Computed values

formula; symmetry; expt.; theory; volume [Å³ per atom]
Cd2NbSbO7; Imma; -; r2SCAN meta-GGA; 12.7
Zr8O15; Pmm2; -; r2SCAN meta-GGA; 11.7
CuAl; P2_13; CuAl (C2/m): volume 14.03 Å³/atom (diffraction); r2SCAN meta-GGA; 13.3
PtAlSi; P4/nmm; -; r2SCAN meta-GGA; 16.3
LaCuGe; P-6m2; -; r2SCAN meta-GGA; 22.0
Li3Ta8Ir8Al3Sn3Ge2; R3m; -; r2SCAN meta-GGA; 17.0
AgMnAsO4; Pnma; -; r2SCAN+U+rVV10; 12.4
MnPd5Cd2; C2/m; -; r2SCAN meta-GGA; 15.9